{"formula": "PbCd₂Se₃", "sg": "Imm2", "xc": "GGA-PBE", "volume [Å³/atom]": 33.5}
{"formula": "ZrNb₅N₆", "sg": "Cmmm", "xc": "GGA-PBE", "volume [Å³/atom]": 10.9}
{"formula": "RhAuPb₄", "sg": "I422", "case": "[110] axis strained uniaxially by -0.8%", "xc": "GGA-PBE", "volume [Å³/atom]": 25.0}
{"formula": "barium aluminum tantalate", "sg": "P4/mmm", "xc": "GGA-PBE", "volume [Å³/atom]": 13.3}
{"formula": "1T-tin(IV) selenide", "xc": "MACE-MPA-0+D3(BJ) (machine-learned potential)", "volume [Å³/atom]": 25.8, "experimental value": "volume = 25.64 Å³/atom (diffraction)"}
{"formula": "Zr4NiP", "sg": "P4/mcc", "xc": "GGA-PBE", "volume [Å³/atom]": 18.6}
{"formula": "MoRe", "sg": "Cmmm", "case": "pressurized to 16 GPa", "xc": "GGA-PBE", "volume [Å³/atom]": 14.7}
{"formula": "Nb₄CN₃", "sg": "Pmm2", "xc": "GGA-PBEsol", "volume [Å³/atom]": 10.8}
{"formula": "Cd₂Hg₂SeSTe₂", "sg": "Pmm2", "case": "-1.5% (010) biaxial strain", "xc": "Stillinger-Weber (force field)", "volume [Å³/atom]": 29.4}
{"formula": "Hg₃Se₂Te", "sg": "P6₃mc", "xc": "r²SCAN", "volume [Å³/atom]": 31.7}
{"formula": "NaCl-type barium monotelluride", "case": "[001] axis strained uniaxially by +3.6%", "xc": "DFT-LDA", "volume [Å³/atom]": 41.8, "experimental value": "unstrained BaTe (Fm-3m): volume = 42.62 Å³/atom (diffraction)"}
{"formula": "ZrPtS₄", "sg": "P2/m", "case": "-1.6% (100) biaxial strain", "xc": "PBE+D3(BJ)-ATM", "volume [Å³/atom]": 19.6}
{"formula": "Ta₆NbC₇", "sg": "R3̄m", "case": "pressurized to 12 GPa", "xc": "GGA-PBEsol", "volume [Å³/atom]": 10.6}
{"formula": "Ga₄In₃Sb₇", "sg": "R3m", "xc": "GGA-PBEsol", "volume [Å³/atom]": 31.2}
{"formula": "Nb₄Co₂C", "sg": "Fd3̄m", "xc": "GGA-PBE", "volume [Å³/atom]": 14.3}
{"formula": "C15 CaAl2", "sg": "Fd-3m", "case": "at 0.5 GPa", "xc": "CHGNet 0.3.0 (machine-learned potential)", "volume [Å³/atom]": 21.2, "experimental value": "CaAl2 (Fd-3m) at ambient pressure: volume = 21.49 Å³/atom (diffraction)"}